DFT results

Task: estimate the r2SCAN result for tetragonal CdY₂Ag [P4/mmm, #123].
Answer: lattice constant a 3.665 Å, lattice constant c 7.431 Å, density 6.624 g/cm³ and mean distance to the nearest neighbour 3.165 Å

Q: What does r2SCAN give for YAgSSe [Cmm2] (+1.5% uniaxial strain along [010])?
A: The lattice constant a is 9.172 Å, the lattice constant b is 9.828 Å, the lattice constant c is 4.142 Å, the density is 5.475 g/cm³, the mean distance to the nearest neighbour is 2.690 Å and the shortest distance from Ag to its first shell of neighbours is 2.658 Å.

Task: estimate the r2SCAN+rVV10 result for GeSe2 [P63mc] (-4.5% biaxial strain in the (0001) plane).
Answer: lattice constant a 3.435 Å, lattice constant c 12.63 Å, density 5.929 g/cm³, mean distance to the nearest neighbour 2.505 Å, shortest distance from Se to its first shell of neighbours 2.505 Å and longest distance from Se to its first shell of neighbours 2.506 Å
In the lab, unstrained GeSe2 (amorphous) shows a density of 4.22 g/cm³.

Task: estimate the r2SCAN result for Al2SnTe [I-42d].
Answer: lattice constant a 6.223 Å, lattice constant c 12.54 Å, density 4.108 g/cm³ and mean distance to the nearest neighbour 2.673 Å

Q: What does r2SCAN give for monoclinic CaMo₂O₅ [P2₁/m, #11] (biaxially strained by +3% in the (100) plane)?
A: The lattice constant a is 5.077 Å, the lattice constant b is 3.437 Å, the lattice constant c is 12.18 Å, the density is 4.874 g/cm³, the mean distance to the nearest neighbour is 1.946 Å and the shortest distance from Ca to its first shell of neighbours is 2.379 Å.

Q: What does r2SCAN give for L12 Pt₃Al ([111] axis strained uniaxially by -1.5%)?
A: The lattice constant a is 3.882 Å, the density is 17.38 g/cm³, the mean distance to the nearest neighbour is 2.727 Å, the shortest distance from Pt to its first shell of neighbours is 2.727 Å, the longest distance from Pt to its first shell of neighbours is 2.763 Å and the mean transverse strain is 0.458 %.
When unstrained Pt3Al (Cu3Au type, Pm-3m) is measured, a = 3.876 Å. When unstrained Pt3Al (phase not stated) is measured, the density is 17.453 g/cm³ (X-ray).

Task: estimate the r2SCAN result for monoclinic Ti₃TaGe₂ [P2/m, #10].
Answer: lattice constant a 4.166 Å, lattice constant b 3.564 Å, lattice constant c 6.797 Å, density 8.120 g/cm³, mean distance to the nearest neighbour 2.707 Å and mean distance from Ta to its 12 nearest neighbours 2.832 Å

Q: What does PBEsol give for orthorhombic Ba₂MgCa [Imm2, #44]?
A: The lattice constant a is 6.124 Å, the lattice constant b is 6.118 Å, the lattice constant c is 8.609 Å, the density is 3.491 g/cm³, the mean distance to the nearest neighbour is 3.739 Å and the mean distance from Mg to its 8 nearest neighbours is 3.741 Å.

Task: estimate the r2SCAN result for NiAs-type magnesium selenide.
Answer: lattice constant a 3.841 Å, lattice constant c 6.404 Å, density 4.192 g/cm³ and mean distance to the nearest neighbour 2.735 Å
Experiment gives MgSe (rock salt, Fm-3m) a density of 4.2 g/cm³.

Task: estimate the r2SCAN+D3(BJ) result for orthorhombic CN₆O [Pnma, #62].
Answer: lattice constant a 5.400 Å, lattice constant b 5.596 Å, lattice constant c 13.92 Å, density 1.769 g/cm³, mean distance to the nearest neighbour 1.173 Å and shortest distance from N to its first shell of neighbours 1.121 Å
When CN6O (Pnma) is measured, a = 5.431, b = 5.797, c = 13.8 Å (150 K, diffraction, on the paper's own axes).

Task: estimate the r2SCAN result for monoclinic CaMg₅Se₆ [C2/m, #12].
Answer: lattice constant a 6.804 Å, lattice constant b 11.79 Å, lattice constant c 6.800 Å, density 4.103 g/cm³, mean distance to the nearest neighbour 2.711 Å and β of the conventional cell 109.5 °

Task: estimate the r2SCAN result for tetragonal WZnAl₂ [I4̄m2, #119] (pressure: 10 GPa).
Answer: lattice constant a 3.637 Å, lattice constant c 8.294 Å, density 9.178 g/cm³, mean distance to the nearest neighbour 2.572 Å, shortest distance from Zn to its first shell of neighbours 2.572 Å and longest distance from Zn to its first shell of neighbours 2.758 Å

Q: What does HSE06 give for CsKIn2O2 [Cm]?
A: The lattice constant a is 13.93 Å, the lattice constant b is 3.574 Å, the lattice constant c is 6.536 Å, the density is 4.580 g/cm³, the mean distance to the nearest neighbour is 2.434 Å and the β of the conventional cell is 105.0 °.

Task: estimate the r2SCAN result for monoclinic SnGe₅S₂Te₄ [Cm, #8] ([100] axis strained uniaxially by -2%).
Answer: lattice constant a 18.57 Å, lattice constant b 4.084 Å and lattice constant c 8.819 Å

Task: estimate the r2SCAN result for tetragonal YHf₂Rh₃ [P4/mmm, #123].
Answer: lattice constant a 3.243 Å, lattice constant c 10.44 Å, density 11.41 g/cm³ and mean distance to the nearest neighbour 2.802 Å

Task: estimate the HSE06 result for rutile tin dioxide [P4₂/mnm, #136] ([110] axis strained uniaxially by -0.8%).
Answer: lattice constant a 4.734 Å, lattice constant c 3.199 Å, density 6.982 g/cm³, mean distance to the nearest neighbour 2.049 Å, shortest distance from O to its first shell of neighbours 2.043 Å and longest distance from O to its first shell of neighbours 2.063 Å
Experimentally, unstrained SnO2 (cassiterite, P42/mnm) has a density of 6.95 g/cm³ (single crystal). Experimentally, unstrained SnO2 (rutile, P42/mnm) has a = 4.737, c = 3.186 Å (298 K).

Task: estimate the r2SCAN result for rhombohedral YSc₃O₆ [R3̄, #148].
Answer: lattice constant a 5.544 Å, lattice constant c 14.82 Å, density 4.038 g/cm³ and mean distance to the nearest neighbour 2.080 Å

Q: What does r2SCAN give for RbMgAgTe2 [I-4m2]?
A: The lattice constant a is 4.551 Å, the lattice constant c is 15.60 Å, the density is 4.862 g/cm³, the mean distance to the nearest neighbour is 3.063 Å, the shortest distance from Te to its first shell of neighbours is 2.859 Å and the longest distance from Te to its first shell of neighbours is 2.859 Å.

Task: estimate the HSE06+D3 result for bcc sulfur hexafluoride (pressure: 8 GPa).
Answer: lattice constant a 5.328 Å, density 3.206 g/cm³, mean distance to the nearest neighbour 1.549 Å, shortest distance from S to its first shell of neighbours 1.549 Å and longest distance from S to its first shell of neighbours 1.549 Å
In experiments on SF6 (Im-3m) at ambient pressure, a = 5.89 Å (190 K, neutron powder diffraction). In experiments on SF6 (phase not stated) at ambient pressure, the density is 2.51 g/cm³ (solid).

Task: estimate the r2SCAN result for tetragonal Cs₂SrF₄ [I4/mmm, #139] (biaxially strained by -1% in the (001) plane).
Answer: lattice constant a 4.687 Å, lattice constant c 15.03 Å, density 4.319 g/cm³, mean distance to the nearest neighbour 2.512 Å, shortest distance from Cs to its first shell of neighbours 2.870 Å and longest distance from Cs to its first shell of neighbours 2.870 Å

Q: What does HSE06 give for rhombohedral CsKBr₂ [R3̄m, #166] (pressure: 1 GPa)?
A: The lattice constant a is 4.817 Å, the lattice constant c is 23.98 Å, the density is 3.431 g/cm³, the mean distance to the nearest neighbour is 3.367 Å, the shortest distance from K to its first shell of neighbours is 3.304 Å and the longest distance from K to its first shell of neighbours is 3.304 Å.

Q: What does r2SCAN give for monoclinic Mg₈SeSTe₆ [Pm, #6]?
A: The lattice constant a is 7.243 Å, the lattice constant b is 8.925 Å, the lattice constant c is 7.722 Å, the density is 3.563 g/cm³, the mean distance to the nearest neighbour is 2.628 Å and the β of the conventional cell is 90.01 °.

Q: What does r2SCAN give for monoclinic Ag₂HgGeSe₃Te [Cm, #8] (pressure: 3 GPa)?
A: The lattice constant a is 8.510 Å, the lattice constant b is 8.168 Å, the lattice constant c is 7.207 Å, the density is 6.855 g/cm³, the mean distance to the nearest neighbour is 2.472 Å and the shortest distance from Ag to its first shell of neighbours is 2.547 Å.

Q: What does r2SCAN give for orthorhombic Ga₂Al₂PSb₃ [Amm2, #38]?
A: The lattice constant a is 4.234 Å, the lattice constant b is 8.472 Å, the lattice constant c is 11.96 Å, the density is 4.563 g/cm³ and the mean distance to the nearest neighbour is 2.521 Å.